tetraindium triselenide (Pnnm) was studied in AM05, where its a equals 12.294 Å, its b lattice parameter equals 15.166 Å and its c lattice constant equals 4.126 Å. Measurements on In4Se3 (Pnnm) find a = 15.29, b = 12.307, c = 4.081 Å (orthorhombic layered, powder XRD, on the paper's own axes).
Within r²SCAN, Tl2SnS3 (C2/m) is found to have a V/N of 28.3 A^3/atom. Experimentally, Tl2SnS3 (C2/m) has a volume of 27.15 Å³/atom (diffraction).
chalcopyrite CuGaS2 (I-42d) was studied in RPBE, where its a equals 5.438 Å and its c lattice constant equals 10.749 Å. Experiment gives CuGaS2 (I-42d) a = 5.35 Å (chalcopyrite, 300 K).
Mg2Si (Fm-3m) was studied in B3LYP, where its electronic part of the relative permittivity (ε_el) equals 12.6. Measurements on Mg2Si (Fm-3m) find an electronic permittivity of 13.3 (300 K, quoted from Madelung's handbook).